Computed values

## Cs2K2Zn4Sb3P (Cm, #8), +0.8% uniaxial strain along [001]
HSE06 results
computed band gap: 0.74 eV

## Ga3Al5N7P (P3m1, #156), +2.25% shear strain between [1-100] and [0001]
HSE06 results
computed band gap: 0.00 eV

## Ir2BiAsS2 (P21, #4)
PBEsol results
computed band gap: 0.83 eV

## La2YBiTe2 (Imm2), +2.4% uniaxial strain along [001], other dimensions held
r2SCAN results
computed band gap: 0.00 eV

## In4SiO8 (C2/m, #12), at 4 GPa
HSE06 results
computed band gap: 2.93 eV

## AgF2H (R-3m, #166), +2% biaxial strain in the (0001) plane
PBEsol results
computed band gap: 1.40 eV

## Ga2BPAs2 (Imm2), +1% biaxial strain in the (001) plane
evGW0@r2SCAN results
computed band gap: 1.07 eV

## NaScTe2 (R-3m, #166)
HSE12 results
computed band gap: 1.69 eV
expt.: band gap = 1.2 eV (powder, optical absorption)

## fcc copper, +3% uniaxial strain along [001]
MS2 results
computed band gap: 0.00 eV
expt.: unstrained Cu (Fm-3m): band gap = 0 eV (a metal, no gap)

## Ba2MnTeO6 (I4/mmm, #139)
HSE06 results
remark: not the ground state
computed band gap: 1.97 eV

## HfSnPtSe6 (R3), at 1 GPa
HSE12 results
computed band gap: 1.56 eV

## MgV2O2F8 (C2/m, #12), -2% biaxial strain in the (001) plane
CAM-B3LYP results
computed band gap: 8.86 eV

## IrSe2 (iridium diselenide) (P42/mnm, #136)
LDA results
computed band gap: 0.00 eV
expt.: IrSe2 (orthorhombic, Pnma): optical gap = 1.0 eV (polycrystal, p-type, approximate value)

## CaNiF6 (R-3), +3.6% biaxial strain in the (11-20) plane
M06-2X results
computed band gap: 8.27 eV

## MgZn2HgSe4 (Ama2, #40)
HSE06 results
computed band gap: 1.81 eV

## Y3InTe6 (R3m)
HSE06+D3(BJ) results
computed band gap: 0.85 eV